DFT results

| formula | space group | system | method | remark | result | experimental value |
|---|---|---|---|---|---|---|
| C₄Cl₆ | C2 | - | r²SCAN+rVV10 | - | volume 23 Å³ per atom | - |
| MgTeO3 | P-31m | - | DFT (PBE) | - | density 3.16 g/cm³; energy above competing phases 13 meV/atom; cohesive energy 4.38 eV/atom | - |
| Gd2MgSb4 | P-4m2 | - | r²SCAN+rVV10 | - | bulk modulus 60 GPa | - |
| TlSn2IrS6 | P63/mcm | - | DFT (r2SCAN) | - | density 4.97 g/cm³; energy above competing phases -74 meV/atom; cohesive energy 3.94 eV/atom | - |
| B₂MnO₄ | I-4 | double counting: following, kelvin: 600 | PBEsol+DMFT at 600 K | - | magnetic ions' share of the states at the poorer edge of the gap by DMFT, taken as 0 if there is no gap or a wide band sets it 61 %; mean lasting moment of the Mn atoms by DMFT 4.9 μB | - |
| Hf2Ta2O9 | P1 | - | hybrid DFT (HSE06) | - | computed least direct gap 5.00 eV; density 10.70 g/cm³; energy above competing phases 32 meV/atom | - |
| Si₂U₃ | P4/mbm | - | DFT (r2SCAN) | - | largest atomic moment 2.13 μB; magnetisation 0.00 T; size of the spin polarisation at Fermi level 0.0 %; lead of parallel spins over the best other order -21 meV per magnetic atom | - |
| CuMn₅Na₄O₁₀ | P-1 | - | DFT (r2SCAN) | - | formation energy -1.9 eV per atom | - |
| BaZnGe | P63/mmc | compare: unasked | BEEF-vdW | - | formation energy in BEEF-vdW -0.527 eV per atom; spread of the formation energy over BEEF-vdW's ensemble 0.088 eV per atom | - |
| Pt₃Rb₂S₄ | Fddd | - | DFT (r2SCAN) | - | formation energy -0.9 eV per atom | - |
| Mn3SeS2 | Cmcm | - | DFT (r2SCAN) | - | largest atomic moment 4.27 μB; magnetisation 0.00 T; lead of parallel spins over the best other order -205 meV per magnetic atom | - |
| Cr₃Te₄ | R-3m | - | r²SCAN+rVV10 | - | volume 25 Å³ per atom | - |
| serpentine Co₃H₄O₉Si₂ | P31m | - | r²SCAN+U+rVV10 | - | volume 10 Å³ per atom | - |
| CsBiO2 | Pbcm | - | r²SCAN+rVV10 | - | bulk modulus 18 GPa | - |
| Mn₅O₁₆Ti₇ | P-1 | - | r²SCAN+U | - | density 4.42 g/cm³; energy above competing phases 8 meV/atom | - |
| PtRhO4 | Cmmm | - | DFT (r2SCAN) | the magnetic order is undecided | net magnetic moment 0.1 μB per atom | - |
| Cs2TiI2Br4 | I4/mmm | - | DD-r²SCANH with spin-orbit coupling | - | computed band gap 2.7 eV | Cs2TiI2Br4 (alloy, Fm-3m): optical gap = 1.13 eV (indirect optical onset) |
| GaITe | Pnnm | - | DFT (PBE) | - | density 3.97 g/cm³; energy above competing phases -25 meV/atom; cohesive energy 2.55 eV/atom | GaITe (phase not stated): density = 4.75 g/cm³ |
| HgIn₂S₃Se | R-3m | - | HSE06 with spin-orbit coupling | - | excess of the least direct gap over the band gap by HSE06 with spin-orbit coupling 0.06 eV; narrowing of HSE06's band gap by spin-orbit coupling 0.05 eV | - |
| NbMo2Te5I | R3m | gap: HSE06, wavelength: 589, thickness: 500 | r²SCAN+rVV10 with independent particles and HSE06's gap | - | spread of the onset of absorption between polarisations 0.04 eV; absorption coefficient at 589 nm 39.79 per μm; limiting solar efficiency of a film 500 nm thick 9.4 %; electronic permittivity by independent particles 14.76 | - |
| CrO₅V | P4/n | - | DFT (PBEsol) | - | width of the frontier d band 1.07 eV; strongest hopping in the frontier d bands 0.122 eV; dimensions in which the strong hoppings join the ions 2; spread of the frontier d orbitals' levels 0.00 eV | - |
| KB2C | I4/mmm | - | DFT (r2SCAN) | - | shear modulus 43 GPa; Young's modulus 104 GPa | - |
| SrIn2P2 | P63/mmc | - | r²SCAN+rVV10 | - | net magnetic moment 0.0 μB per atom | - |
| CsZnGaS3 | P2221 | - | DFT (r2SCAN) | - | density 4.17 g/cm³; cohesive energy 3.37 eV/atom | - |